## HfSiO₄ (Cmmm), at 4.5 GPa
GW (G₀W₀@PBE) results
computed smallest direct gap: 3.806 eV

## Sn₄S₅Se₃ (Pm)
PBE+D3(BJ) results
computed smallest direct gap: 0.892 eV
experimental value: SnS1.25Se0.75 (alloy, P-3m1): optical gap 1.71 eV (300 K, piezoreflectance)

## SbInSeTe2, sheet
HSE06 results
computed smallest direct gap: 1.156 eV

## ZrHf₃O₈ (Pm), on the lattice of ZrTi3O8
PBE results
computed smallest direct gap: 4.883 eV

## SiO₂ (P2₁2₁2₁)
PBE results
computed smallest direct gap: 5.531 eV
experimental value: SiO2 (P42/mnm): optical gap 8.75 eV (single crystal, 290 K, optical absorption threshold)

## Ba₃HfSn₂O₉ (P4/mmm), +0.5% uniaxial strain along [110]
HSE06@PBE results
computed smallest direct gap: 3.496 eV

## LaYAl2O6 (P4/mmm)
HSE06@PBE results
computed smallest direct gap: 5.319 eV

## LaSnAlTiO₆ (F4̄3m)
PW91 results
computed smallest direct gap: 2.160 eV